DFT results

Compound & Symmetry & Theory & Incompressibility [GPa] & measured \\
\hline
monoclinic BiGdBr$_{6}$ & C2 & r²SCAN+rVV10 & 12 & - \\
K2AuBi & Cmcm & r2SCAN & 17 & - \\
orthorhombic ZnCd$_{2}$S$_{3}$ & Cmc2$_{1}$ & r²SCAN+rVV10 & 68 & - \\
monoclinic Sn$_{9}$TiO$_{20}$ & C2/m & r2SCAN & 210 & - \\
Sr2B2O5 & P21/c & r2SCAN & 78 & - \\
tetragonal HoPr$_{2}$Si$_{2}$ & P4/mbm & r2SCAN & 73 & - \\
rhombohedral Nb$_{7}$FeLi$_{24}$O$_{32}$ & R3m & r2SCAN & 102 & - \\
monoclinic Zr$_{2}$Y$_{3}$N$_{4}$ & C2/m & r2SCAN & 160 & - \\
orthorhombic Cu$_{2}$SrO$_{3}$ & Cmmm & r2SCAN & 108 & - \\
tetragonal GaFeMgO$_{4}$ & P4$_{1}$22 & r²SCAN+U & 191 & - \\
trigonal MoW$_{18}$Zn$_{17}$N$_{36}$ & P$\bar{3}$m1 & r2SCAN & 288 & - \\
CeCoAl₄ & Pmma & PBEsol & 98 & - \\
Ca3Al2O6 & I4/mmm & r²SCAN+rVV10 & 153 & - \\
antipolar orthorhombic hafnium dioxide & - & r2SCAN & 240 & bulk modulus = 220 GPa (at room temperature, by x-ray diffraction under pressure) \\
cubic Bi$_{7}$Ni$_{8}$CrY$_{8}$ & F$\bar{4}$3m & r2SCAN & 85 & - \\
rhombohedral V$_{2}$Ba$_{3}$S$_{8}$ & R$\bar{3}$m & r²SCAN+rVV10 & 45 & - \\
orthorhombic magnesium diselenite (MgSe$_{2}$O$_{5}$) & Pbcn & r2SCAN & 64 & - \\
orthorhombic In$_{2}$BiSe$_{4}$I & Pnma & r²SCAN+rVV10 & 23 & - \\
cubic InSr$_{3}$O & Pm$\bar{3}$m & r2SCAN & 43 & - \\
tetragonal Ti$_{8}$ON$_{4}$ & P$\bar{4}$m2 & r2SCAN & 213 & - \\
tetragonal SnCs$_{2}$Te$_{5}$ & I4/mcm & r2SCAN & 16 & - \\
AlB2-type scandium diboride & - & r2SCAN & 196 & bulk modulus = 196 GPa (powder, high-pressure X-ray diffraction) \\
hexagonal InYCa & P6$_{3}$/mmc & r2SCAN & 45 & - \\
monoclinic ordered ZnTe$_{0.5}$S$_{0.5}$ & Cm & r²SCAN+rVV10 & 64 & - \\